| Formula | Symmetry | Case | Functional | Remark | Formation enthalpy [eV per atom] | experimental value |
|---|---|---|---|---|---|---|
| VN4 | P-1 | - | MS1 | not the ground state; doubtful: it includes the strain energy of another functional's geometry | 0.24 | - |
| TlCuSe | P4/nmm, #129 | - | optB88-vdW | doubtful: it relaxed to a cell whose proportions differ from the given one's by over 8% | -0.22 | formation enthalpy -80.5 kJ/mol (298 K, EMF) |
| ordered HgGeP0.5As1.5 | C2, #5 | C2 order with 42% unlike pairs | r²SCAN | - | 0.01 | - |
| Ni5Sn | C2/m | - | MACE-MPA-0 (machine-learned potential) | - | -0.07 | - |
| CsSbN2 | Fd-3m, #227 | - | MACE-MPA-0 (machine-learned potential) | - | 0.34 | - |
| NbMoCo | P3m1, #156 | - | RPA@PBEsol | doubtful: it includes the strain energy of another functional's geometry | 0.34 | - |
| Sc6AgTeSe | P-62m, #189 | - | HSE06 | doubtful: it includes the strain energy of another functional's geometry | -0.71 | - |
| Sr2Pd2TeSeO12 | C2, #5 | - | PBEsol | - | -1.37 | - |
| SnMo3S2Se4Te2 | P3m1, #156 | - | r²SCAN+D3(BJ) | doubtful: it includes the strain energy of another functional's geometry | -0.57 | - |
| Sr2UNiO6 | Fm-3m, #225 | - | r²SCAN | - | -2.91 | - |
| PtCu3 | Pmm2 | - | LDA | doubtful: it includes the strain energy of another functional's geometry | -0.06 | PtCu3 (Pm-3m): formation enthalpy -43.19 kJ/mol, or -0.1119 eV/atom (powder, direct synthesis calorimetry) |
| BiTlSeTe | P-6m2, #187 | - | r²SCAN | - | -0.42 | - |
| Rb3SbTe4 | I-43m | - | rSCAN | doubtful: it includes the strain energy of another functional's geometry | -0.80 | - |
| PtPdRu6Si4 | Pm, #6 | - | PET-OMat-S (machine-learned potential) | - | -0.43 | - |
| DyLi2Pb | Fm-3m | - | MACE-MPA-0 (machine-learned potential) | - | -0.28 | - |
| Ta4HfW5 | P4/mmm | - | HSE06 | - | 0.00 | - |
| Bi4Ta2O11 | P-1, #2 | - | SevenNet-0 (machine-learned potential) | - | -2.00 | - |
| Mg2Pd6B | Fm-3m, #225 | - | LDA | doubtful: it includes the strain energy of another functional's geometry | -0.63 | - |
| TiWCo5IrAl4 | Pmmm, #47 | - | MACE-MPA-0 (machine-learned potential) | - | -0.42 | - |
| TaNb2W5 | Amm2, #38 | - | PET-MAD-S 1.6 (machine-learned potential) | - | -0.05 | - |
| Ge6SnSe8 | R-3 | - | LAK | doubtful: it includes the strain energy of another functional's geometry | -0.12 | - |
| CsK2I3 | P-3m1, #164 | - | SCAN | doubtful: it includes the strain energy of another functional's geometry | -1.83 | - |
| Pb2ZnSnS4 | R-3m, #166 | - | HSE06 | - | -0.48 | - |
| BaZn2Si | R3m, #160 | - | r²SCAN+SOC | - | -0.22 | - |